Calculated properties

compound; symmetry; system; method; remark; result; experiment
rhombohedral Cs₂Zn₃ZrF₁₂; R-3m, #166; biaxially strained by +3.6% in the (0001) plane; r2SCAN; doubtful; "c-axis length 18.80 Å; longest Zn–X distance (X = first-shell neighbor) 2.113 Å; εzz (z normal to the (0001) plane) -2.796 %"; -
rhombohedral Co₃NiSi₄; R3, #146; under uniaxial strain of -3% in the [1-100] direction; PBEsol; -; "c-axis length 7.715 Å; crystallographic density Dx 6.858 g/cm³; mean nearest-neighbour (NN) spacing 2.285 Å; minimum first-shell coordination distance d_min of Si 2.252 Å; longest Si–X distance (X = first-shell neighbor) 2.777 Å; average Poisson strain 0.888 %"; -
rhombohedral Al₃Ni₂; R-3m, #166; biaxially strained by +1% in the (11-20) plane; PBEsol; -; "c-axis length 31.01 Å; crystallographic density Dx 4.882 g/cm³; mean nearest-neighbour (NN) spacing 2.478 Å; minimum first-shell coordination distance d_min of Al 2.418 Å; longest Al–X distance (X = first-shell neighbor) 2.874 Å; εzz (z normal to the (11-20) plane) -0.898 %"; unstrained Al3Ni2 (hexagonal, P-3m1): density 4.76 g/cm³
Al5P2As3; I-4m2; +2% uniaxial strain along [100]; PBEsol; -; "c-axis length 27.67 Å; crystallographic density Dx 3.168 g/cm³; mean nearest-neighbour (NN) spacing 2.416 Å; minimum first-shell coordination distance d_min of P 2.389 Å; longest P–X distance (X = first-shell neighbor) 2.405 Å; average Poisson strain -0.532 %"; -
WGe2; I4/mmm; +1% biaxial strain in the (100) plane; PBEsol; -; "c-axis length 8.278 Å; crystallographic density Dx 12.04 g/cm³; mean nearest-neighbour (NN) spacing 2.691 Å; minimum first-shell coordination distance d_min of W 2.700 Å; longest W–X distance (X = first-shell neighbor) 2.795 Å; εzz (z normal to the (100) plane) -0.657 %"; "unstrained WGe2 (I4/mmm): a = 3.32, c = 8.192 Å (powder, diffraction); unstrained WGe2 (MoSi2 type, I4/mmm): density 12.1 g/cm³ (X-ray density, Ge-rich limit of homogeneity range, X-ray powder diffraction)"
tetragonal ordered Mg₀.₆₂₅Cd₀.₃₇₅S; P-4, #81; under uniaxial strain of -0.5% in the [100] direction; PBEsol; -; "c-axis length 11.47 Å; crystallographic density Dx 3.185 g/cm³; mean nearest-neighbour (NN) spacing 2.458 Å; minimum first-shell coordination distance d_min of S 2.440 Å; longest S–X distance (X = first-shell neighbor) 2.527 Å; average Poisson strain 0.211 %"; -
tetragonal MoRe₂O₉; P4/mmm, #123; biaxially strained by +1% in the (100) plane; PBEsol; -; "c-axis length 11.44 Å; crystallographic density Dx 6.193 g/cm³; mean nearest-neighbour (NN) spacing 1.887 Å; minimum first-shell coordination distance d_min of Mo 1.883 Å; longest Mo–X distance (X = first-shell neighbor) 1.942 Å; εzz (z normal to the (100) plane) -0.167 %"; -
rhombohedral ZrVC₂; R-3m, #166; under uniaxial strain of -3.6% in the [11-20] direction; PBE; -; "c-axis length 15.48 Å; crystallographic density Dx 6.433 g/cm³; mean nearest-neighbour (NN) spacing 2.153 Å; minimum first-shell coordination distance d_min of C 2.110 Å; longest C–X distance (X = first-shell neighbor) 2.307 Å; average Poisson strain 0.836 %"; -
trigonal HfTiVN₃; P3m1, #156; biaxially strained by -1.6% in the (10-10) plane; r2SCAN; -; "c-axis length 7.218 Å; crystallographic density Dx 9.056 g/cm³; mean nearest-neighbour (NN) spacing 2.112 Å; minimum first-shell coordination distance d_min of V 2.080 Å; longest V–X distance (X = first-shell neighbor) 2.146 Å; εzz (z normal to the (10-10) plane) 1.237 %"; -
rhombohedral ordered Sn₀.₂₅Si₀.₂₅Ge₀.₅; R3m, #160; biaxially strained by +0.5% in the (10-10) plane; PBEsol; -; "c-axis length 40.70 Å; crystallographic density Dx 4.862 g/cm³; mean nearest-neighbour (NN) spacing 2.481 Å; minimum first-shell coordination distance d_min of Ge 2.396 Å; longest Ge–X distance (X = first-shell neighbor) 2.658 Å; εzz (z normal to the (10-10) plane) -0.315 %"; -
AgCo; R-3m; -; PBEsol; doubtful; c-axis length 13.37 Å; -
Li2ZnOSe; P4/mmm; -1.2% uniaxial strain along [100]; PBE; -; "c-axis length 4.096 Å; crystallographic density Dx 4.515 g/cm³; mean nearest-neighbour (NN) spacing 2.153 Å; minimum first-shell coordination distance d_min of Li 1.964 Å; longest Li–X distance (X = first-shell neighbor) 1.992 Å; average Poisson strain 0.285 %"; -